Simulation summary

compound & space group & case & method & result & experiment \\
\hline
HfTa2N3 & P-3m1 & - & SCAN & density of states within about 0.2 eV of the Fermi level 0.358 states/eV per atom & - \\
trigonal Hf$_4$S$_3$SeTe$_4$ & P3m1, trigonal & - & DFT-LDA & formation energy -1.2 eV/atom & - \\
tetragonal Au$_4$NCl & I-4m2, tetragonal & - & DFT (PBEsol) & formation energy 0.6 eV/atom & - \\
Ba2NdSbO6 & R-3 & -2.4% uniaxial strain along [0001] & CHGNet 0.3.0 (machine-learned potential) & volume 16 Å³/atom & unstrained Ba2NdSbO6 (Fm-3m): volume 15.59 Å³/atom (diffraction) \\
tetragonal Ca$_3$Zr$_3$Sn$_2$C$_2$ & P-4m2, tetragonal & -0.5% (100) biaxial strain & DFT (PBEsol) & volume 20 Å³/atom & - \\
hexagonal ordered NiS$_{0.5}$Se$_{0.5}$ & P-6m2, hexagonal & external pressure of 3 GPa & DFT (PBEsol) & theoretical band gap 0.0 eV & - \\
Si2GeSn & Pm & +3% biaxial strain in the (010) plane & GFN1-xTB (tight binding) & volume 24 Å³/atom & - \\
cubic ZrOSe & F-43m, cubic & - & r2SCAN meta-GGA & density 5.820 g/cm³; mean distance to the nearest neighbour 2.584 Å; lattice constant a 5.967 Å; mean distance from the Se site to its 4 nearest neighbours 2.584 Å & - \\